compound	symmetry	case	functional	remark	result	expt.
SrLa2(10-11)	P-3m1	18.6 Å thick	r²SCAN+D4	-	density of states within about 0.2 eV of the Fermi level 1.491 states/eV per atom	-
SrMoF6	I4/m	-	AM05	doubtful: it includes the strain energy of another functional's geometry	formation energy -3.05 eV per atom	-
CaRhNiSi2	I-4m2	(100) surface, 7.9 Å film	r²SCAN	-	mean distance to the nearest neighbour 2.432 Å; distance between the film's outermost nuclei 6.279 Å; shortest distance between two atoms 2.254 Å	-
K2SBr3Cl3	Fmm2	-	PET-MAD-S 1.6+D3(BJ) (machine-learned potential)	-	highest zone-centre vibration of the computed cell 348.7 cm⁻¹; energy of mixing from K2SCl6 and K2SBr6 in the Fm-3m structure 5.522 meV/atom	-
ordered Sc7Hf0.5Ti0.5	Amm2	-	r²SCAN	-	lattice constant a 10.26 Å; lattice constant b 6.561 Å; lattice constant c 11.44 Å	-
Ca2La2Ir8As7P	I4mm	-	r²SCAN	-	computed band gap 0.00 eV	-
Hg2ZnS3	C2	Ga substituting for Hg, 25% Ga	r²SCAN+D3(BJ)	-	lattice constant a 6.401 Å; lattice constant b 4.437 Å; lattice constant c 8.987 Å; mean distance from the doped site to its 2 nearest neighbours 2.398 Å; change in volume per atom -3.548 %	-
hexagonal GeSb4Te7	P-3m1	W substituting for Sb (site 2 of 2), 1 in 16	PBEsol	doubtful: it includes the strain energy of another functional's geometry	substitution energy 2.21 eV	-
TiTa4Nb5(110)	P4/mmm	9.3 Å thick	HSE06	doubtful: it includes the strain energy of another functional's geometry	surface energy 2.28 J/m²	-
Ta2BSe2	R-3m	-	LDA	-	density of states within about 0.2 eV of the Fermi level 0.351 states/eV per atom	-
Ag3Cu2Al3	P3m1	-	PET-MAD-S 1.6 (machine-learned potential)	without LO-TO splitting	highest zone-center phonon 335 cm⁻¹	-
ilmenite-type calcium tin oxide	-	tantalum substituting for tin (Ta(Sn)), on 1 of 6 sublattice sites	HSE06	-	computed widest gap near the Fermi level 4.072 eV; computed gap between filled and empty levels 0.000 eV	undoped CaSnO3 (R-3): band gap = 4.4 eV (powder, optical absorption)
VMoPtNi	Pmmm	iron substituting for vanadium (Fe(V)), on 1 of 8 sublattice sites	r²SCAN	-	density of states within about 0.4 eV of the Fermi level 0.788 states/eV per atom; spin polarisation near the Fermi level 3.75 %; net spin moment of the cell 5.456 μB; largest spin moment on one atom 3.019 μB	-
Sc3Pd2Cu(110)	P4/mmm	4.6 Å thick	HSE06	doubtful: it includes the strain energy of another functional's geometry	surface energy 1.26 J/m²	-
CsInVCl6	P312	-	MACE-MPA-0 (machine-learned potential)	not the ground state; without LO-TO splitting	highest zone-center phonon 257 cm⁻¹	-
LaZr2CrN4	P2_1/m	neutral lanthanum antisite on the zirconium site (La(Zr)), supercell size: 32 atoms, reference: pure elements	MACE-MPA-0 (machine-learned potential)	-	formation energy 1.62 eV	-
sulfuric anhydride (SO3)	P2_1/c	tellurium substituting for sulfur (Te(S)), on 1 of 8 sublattice sites	HSE06+D3(BJ)	-	computed widest gap near the Fermi level 4.689 eV; computed gap between filled and empty levels 4.689 eV	-
Ga2Al2AsSb3	Pmm2	neutral aluminum vacancy (V(Al)), supercell size: 32 atoms, reference: pure elements	r²SCAN	-	formation energy 3.12 eV	-
BaCuBSe3(001)	C2/m	7.1 Å thick	PET-OMat-S (machine-learned potential)	-	surface energy 0.08 J/m²	-
Sc6Ru4Ir	Imm2	-	MACE-MPA-0 (machine-learned potential)	-	bulk modulus 123 GPa	-
Fe3Pt2Ni	C2/m	(100) surface, 12.8 Å film	PBEsol+DMFT	-	largest lasting moment of a d shell in the paramagnet 2.678 μB; largest instantaneous moment of a d shell 2.869 μB	-
PtPd2Ag6(100)	C2/m	16.9 Å thick	LDA	-	density of states within about 0.2 eV of the Fermi level 0.321 states/eV per atom	-
LaSc3Al8	Cm	neutral aluminum vacancy (V(Al)) (site 4 of 4), 36 atoms per supercell	PBEsol	-	density of states within about 0.4 eV of the Fermi level 0.654 states/eV per atom	-
MgPbSnS3	P3m1	-	PET-OMat-S (machine-learned potential)	-	bulk modulus 58 GPa	-